DFT results

When Cu3PS4 [Pmn21] (+0.8% biaxial strain in the (001) plane) is calculated with DFT-r2SCAN, the volume is 17.3 Å³ per atom. When unstrained Cu3PS4 (Pmn21) is measured, the volume is 17.52 Å³/atom (diffraction).
We ran DFT-PBEsol on monoclinic ordered InBr<sub>0.75</sub>Cl<sub>0.25</sub> [Cm] and found that its average nearest-neighbor distance around Cl (CN = 5) is 3.126 Å and its average nearest-neighbor distance around Br (CN = 5) is 3.156 Å.
We ran DFT-PBEsol on rhombohedral cesium beryllium antimonide Cs<sub>4</sub>BeSb<sub>2</sub> [R-3m] and found that its bulk elastic modulus is 12 GPa.
When trigonal ordered Mg<sub>0.75</sub>Cd<sub>0.25</sub>O [P3m1] is calculated with WC, the calculated minimum direct band gap is 1.157 eV.
When tetragonal intermetallic V<sub>2</sub>Rh<sub>2</sub>ZnIn [P4mm] is calculated with optPBE-vdW (remark: doubtful), the near-Fermi-level density of states (DOS, window half-width ≈ 0.4 eV) is 0.863 states/eV per atom.
We ran r2SCAN-L on CsVOBrCl3 [P1] and found that its calculated minimum direct band gap is 1.016 eV.
We ran r2SCAN+D3(BJ)-ATM on tetragonal Li<sub>2</sub>BeSiTe<sub>4</sub> [I-4] and found that its calculated minimum direct band gap is 2.255 eV.
When tetragonal zirconium titanium antimonide Zr<sub>2</sub>TiSb [P4/mmm] is calculated with DFT-HSE06, the calculated bandgap is 0.00 eV.
We ran DFT-HSE06 on Rb2MgCl4 [I4/mmm] and found that its calculated minimum direct band gap is 6.460 eV.
We ran PET-OMat-S (machine-learned potential) on tetragonal intermetallic MoIr<sub>2</sub>Ga [P4/mmm] (remark: without LO-TO splitting) and found that its highest-frequency Γ mode without LO–TO splitting is 260 cm^-1.
We ran evGW@r2SCAN on rhombohedral potassium barium molybdenum oxide K<sub>2</sub>BaMo<sub>2</sub>O<sub>8</sub> [R-3m] and found that its calculated bandgap is 7.68 eV.
We ran DFT-r2SCAN on K4NaLi3S2Se2 [Fmm2] and found that its highest Γ-point phonon frequency of the simulation cell is 373.1 cm^-1 and its ΔH<sub>mix</sub> relative to K<sub>2</sub>Li<sub>2</sub>SSe (P4mm) and K<sub>2</sub>Na<sub>2</sub>SSe (P4mm) is 13.15 meV atom⁻¹.
When tetragonal intermetallic AuZnAl<sub>4</sub> [I4<sub>1</sub>/amd] is calculated with BEEF-vdW, the volume is 18.3 Å³ per atom.
When trigonal Ti<sub>3</sub>S<sub>2</sub>Te<sub>4</sub> [P3m1] is calculated with DFT (LDA) (remark: doubtful: it includes the strain energy of another functional's geometry), the enthalpy of formation is -0.93 eV per atom.
We ran DFT-r2SCAN on TiTaZrAl5 [P4/mmm] and found that its near-Fermi-level density of states (DOS, window half-width ≈ 0.2 eV) is 0.383 states/eV per atom.
We ran EAM (force field) on hexagonal intermetallic WNi<sub>2</sub> [P6/mmm] and found that its c<sub>44</sub> is 41.37 GPa, its Poisson's ratio ν<sub>H</sub> in the Hill approximation is 0.334, its longitudinal wave velocity of the polycrystalline aggregate is 4.507 km/s, its v<sub>t</sub> (polycrystal) is 2.251 km/s and its Debye temperature from elastic wave velocities is 319.9 K.